Simulation summary

Ge2 Ru1 V5 (No. 115), Fe dopant on a Ru site, substituted fraction x = 1/4 by MACE-MPA-0 (machine-learned potential) → substitution energy E_sub 0.4 eV
Sr2Ag4SbAs3 (P-4m2), neutral Sb interstitial, 30-atom cell, from the pure elements by SevenNet-l3i5 (machine-learned potential) → defect formation enthalpy ΔHf 1.2 eV
In1 Nb3 (No. 123) by DFT-PBEsol → atomic volume 18 A^3/atom [measured: In1 Nb3 (Pm-3n): volume 18.64 Å³/atom (diffraction)]
Cu1 Ni2 (001) surface (No. 141), slab thickness = 15.7 Å by DFT-PBEsol → electron work function 5.0 eV
Hf2TaS4Se2 (C2/m), sheet, 1 layer by rVV10 → electron work function 5.3 eV
Bi1 F1 O2 Pb1 (100) surface (No. 11), slab thickness = 12.3 Å by DFT (LDA) → ionization energy 5.7 eV
Ag1 Br2 Ga1 I2 (No. 1), neutral Ga antisite on the Ag site, 30-atom cell, μi = μi(pure element) by DFT-HSE06 → defect formation enthalpy ΔHf 0.3 eV
Al2 As1 In3 Sb4 (No. 119) by DFT-HSE06 → formation enthalpy -0.3 eV per atom